Simulation summary

formula	space group	functional	remark	result	expt.
cubic NiScAs	F-43m, No. 216	LDA (VWN)	-	harmonic average of the effective mass of holes over crystal directions 0.299 m_e	-
SiSe2	C2/c	SevenNet-0+D3(BJ) (machine-learned potential)	-	mean atomic volume 26.6 Å³ per atom	SiSe2 (Ibam): volume = 28.28 Å³/atom (diffraction)
Ni3AgAu2In6	R-3	DFT-HSE06	-	mean atomic volume 19.9 Å³ per atom	-
trigonal Al8Zr3Lu	P3m1, No. 156	DFT-PBEsol	-	calculated energy gap 0.00 eV	-
tetragonal Ni2B	I4/mcm, No. 140	DFT-PBEsol	without LO-TO splitting	highest Γ-point phonon frequency 500 cm⁻¹	-
KVOBr3Cl	P1	rVV10	-	enthalpy of formation -1.66 eV per atom	-
tetragonal ZnCdMg2Te4	P-4m2, No. 115	DFT-r2SCAN	-	mean atomic volume 32.8 Å³ per atom	-
stannite-type ZnCu2SiTe4	-	PET-OMat-S (machine-learned potential)	-	mean atomic volume 27.3 Å³ per atom	-